Ag10Te4SeS [C2], at a pressure of 3 GPa by r²SCAN -> longest distance from Te to its first shell of neighbours 3.120 Å, change in volume -7.098 %
La6Sn3O2 [I4/mmm], (001)-plane biaxial strain: +2.4%, cell clamped out of plane by r²SCAN -> mean distance to the nearest neighbour 2.745 Å, shortest distance from La to its first shell of neighbours 2.413 Å, longest distance from La to its first shell of neighbours 2.581 Å
Sb2SSeTe [C2/m], (100)-plane biaxial strain: -3%, cell clamped out of plane by PBEsol+D3 -> energy relative to the unstrained cell 20.79 meV/atom, mean in-plane stress, positive in tension -4.512 GPa
Sr2Bi2O2Se3 [C2/m], +3% biaxial strain in the (001) plane, other dimensions held by GGA-PBEsol -> energy relative to the unstrained cell 12.79 meV/atom, mean in-plane stress, positive in tension 2.687 GPa
TaSn2PtS8 [P2/m] by SCAN+rVV10 -> density of states within about 0.4 eV of the Fermi level 0.235 states/eV per atom
Y4Pt3Ga [Pmm2] by DFT-LDA -> density of states within about 0.2 eV of the Fermi level 0.690 states/eV per atom
Ti3GaN2 [P6_3/mmc], at a pressure of 7.5 GPa by GGA-PBEsol -> density of states within about 0.4 eV of the Fermi level 0.457 states/eV per atom
Cd2Mg6S5Te3 [P3m1] by B3LYP -> calculated smallest direct gap 1.744 eV
MgHg3Se4 [Pc], +2% uniaxial strain along [001] by r²SCAN -> volume 28.9 Å³/atom
Sc4IrAg2Zn [R-3m], at 8 GPa by r²SCAN -> change in volume -6.511 %
Li2ZnGeS4 [I-42m] by GGA-PBEsol (remark: doubtful) -> hole mass (harmonic mean over directions) 1.310 m_e
Lu5FeAg4 [P4/mmm] by MACE-MPA-0 (machine-learned potential) -> shear modulus (Hill average) 32.29 GPa, Young's modulus (Hill average) 83.34 GPa, elastic constant C11 103.7 GPa, elastic constant C12 38.05 GPa, elastic constant C13 51.54 GPa, elastic constant C33 109.5 GPa
MgCd3S2Se2 [R3m] by GGA-PBEsol -> energy of formation -0.76 eV/atom
MnFe8Pd3 [Pmmm] by WC -> density of states within about 0.4 eV of the Fermi level 0.947 states/eV per atom, spin polarisation near the Fermi level -42.07 %, largest spin moment on one atom 3.296 μB
H2Ca2O3 [P-3m1], +1.6% [11-20] uniaxial strain, lateral dimensions fixed by HSE -> onset of strong absorption (10 per μm) 6.665 eV, reflectance at 589 nm 6.197 %, refractive index at 589 nm 1.663, extinction coefficient at 589 nm 0.000, refractive index at 193 nm 2.012, extinction coefficient at 193 nm 0.102
LaYO3 (lanthanum yttriate) [R-3], (11-20) biaxial strain, ε = +1.5% by HSE -> lattice constant c 15.77 Å, density 5.646 g/cm³, mean distance to the nearest neighbour 2.282 Å, shortest distance from Y to its first shell of neighbours 2.255 Å, longest distance from Y to its first shell of neighbours 2.350 Å, strain normal to the (11-20) plane -1.371 %
FeTi2S4 [C2/m], at a pressure of 2 GPa by MACE-MPA-0 (machine-learned potential) -> volume 15.4 Å³/atom
Tl5AgO2Te [P4/mmm] by r²SCAN -> density 8.062 g/cm³, mean distance to the nearest neighbour 2.559 Å, lattice constant a 5.324 Å, lattice constant c 9.368 Å, mean distance from the Tl site to its 2 nearest neighbours 2.669 Å
PdF2 (palladium difluoride) [Fm-3m] by DFT-LDA -> volume 11.6 Å³/atom; vs lab value: PdF2 (P42/mnm): volume 13.64 Å³/atom (diffraction)
CoNi4Fe3 [I4/mmm], on the lattice of CoPt4Fe3 by rev-vdW-DF2 (remark: doubtful) -> net moment 1.60 μB/atom
K4WO5 [I4] by mBJ -> calculated smallest direct gap 5.058 eV
PbCdSe2 [P63mc] by GGA-PBEsol -> mean electron mass 0.26 m_e
ZnCdGe2P3As [P1] by HSE -> calculated band gap 1.64 eV
HfPdNi2Si4 [Pm], +2.4% uniaxial strain along [001] by GGA-PBEsol -> volume 13.6 Å³/atom
Be2Ge2P3Sb [C2] by DFT-LDA -> calculated band gap 0.26 eV
Mg5Zn [Pmma] by DFT-LDA (remark: doubtful: it includes the strain energy of another functional's geometry) -> energy of formation -0.01 eV/atom
Sr6Ca6SnSi5 [P-6], (0001) biaxial strain, ε = +1.5% by vdW-DF3-opt2 -> volume 30.9 Å³/atom
ZnPb2SnTe4 [P2/m] by r²SCAN -> density of states within about 0.2 eV of the Fermi level 0.117 states/eV per atom
C2H6Cl5TaTe [Cmc2_1], at a pressure of 4 GPa by DFT-LDA (remark: doubtful) -> mean electron mass 1.68 m_e
FeCo2Al3 [I4/mmm], 56% unlike-species pairs, I4/mmm ordering by DFT-LDA -> energy of formation -0.61 eV/atom
CoNiSn6 [R-3] by r²SCAN -> energy of formation 0.13 eV/atom
C16H22N2O4S [P1], at 4 GPa by HSE06+D3(BJ) -> calculated band gap 1.86 eV